## NbTa4C4 [I4/m]
OFR2 results
remark: doubtful: it includes the strain energy of another functional's geometry
energy of formation: -0.72 eV/atom

## GaCu2YCa [Imm2]
PBEsol results
remark: without LO-TO splitting
top optical phonon: 210 cm-1

## BaAuZn2Pb [I4mm]
MACE-MPA-0 (machine-learned potential) results
energy of formation: -0.37 eV/atom

## PbLi2F6 [P-31m]
BLYP results
remark: doubtful
hole mass (harmonic mean over directions): 7.725 m_e

## TaCaO2 [C2/m]
vdW-DF-C09 results
density of states within about 0.2 eV of the Fermi level: 0.256 states/eV per atom
mean Fermi velocity: 6.542 10⁵ m/s

## InCuSb [F-43m]
OFR2 results
volume: 21.7 Å³/atom

## VMgO3 [Cmcm], ε_biax = +1.6% in the (100) plane
HSE06 results
mean electron mass: 2.05 m_e

## In2Sc2Al3N7 [I4/mmm]
PET-OMat-S (machine-learned potential) results
remark: without LO-TO splitting
top optical phonon: 807 cm-1

## Fe3Pt4Si [I4/mmm]
HSE06 results
density of states within about 0.2 eV of the Fermi level: 0.224 states/eV per atom
spin polarisation near the Fermi level: -16.28 %
largest spin moment on one atom: 3.504 μB

## NbAu7 [Fm-3m]
HISS results
volume: 17.6 Å³/atom

## CSe2 [Cmce], under 1 GPa
PBEsol+D3(BJ) results
remark: doubtful: it includes the strain energy of another functional's geometry
enthalpy relative to the R-3c structure: -18.67 meV/atom

## NbTaLa2O8 [C2], ε_biax = +1.6% in the (100) plane
PBEsol results
volume: 13.8 Å³/atom

## Hg2Mg2SSe3 [R3m], -1.5% [1-100] uniaxial strain
PET-OMAD-S (machine-learned potential) results
energy relative to the unstrained cell: 0.717 meV/atom
uniaxial stress, positive in tension: -0.560 GPa

## MgCd5Se4Te2 [P3m1], +1.6% [11-20] uniaxial strain
HSE06 results
lattice constant a: 4.422 Å
lattice constant c: 21.54 Å
density: 5.210 g/cm³
mean distance to the nearest neighbour: 2.682 Å
shortest distance from Se to its first shell of neighbours: 2.577 Å
longest distance from Se to its first shell of neighbours: 2.698 Å

## CuRuTaMg [P4/nmm]
PET-OMAD-S (machine-learned potential) results
volume: 15.3 Å³/atom

## Sc3Ni2Si4 [C2/m]
r²SCAN results
energy of formation: -0.85 eV/atom

## ZrBa2S2Te2 [I4/mmm]
mBEEF results
volume: 32.4 Å³/atom

## PbMg3SrN4 [P-1], P1 atomic arrangement with 27% mixed pairs
PET-MAD-S 1.6+D3(BJ) (machine-learned potential) results
volume: 14.4 Å³/atom

## Mg2Al2S3Te2 [P-3m1]
rSCAN results
mean electron mass: 0.34 m_e

## InTe [C2/m]
PBEsol+D3(BJ) results
volume: 32.3 Å³/atom
measured: InTe (Fm-3m): volume 29.22 Å³/atom (diffraction)

## SnSi6C3Ge4 [Imm2]
PBEsol results
density of states within about 0.4 eV of the Fermi level: 0.145 states/eV per atom

## V3Ag [Pm-3m], at 7.5 GPa
r2SCAN+rVV10 results
volume: 13.7 Å³/atom

## Ba2Ga3Al4Ge [P-4m2]
vdW-DF-cx results
density of states within about 0.2 eV of the Fermi level: 0.228 states/eV per atom

## Ti2Te3 [R-3], ε_biax = -1.5% in the (10-10) plane
PET-OMat-S (machine-learned potential) results
volume: 25.1 Å³/atom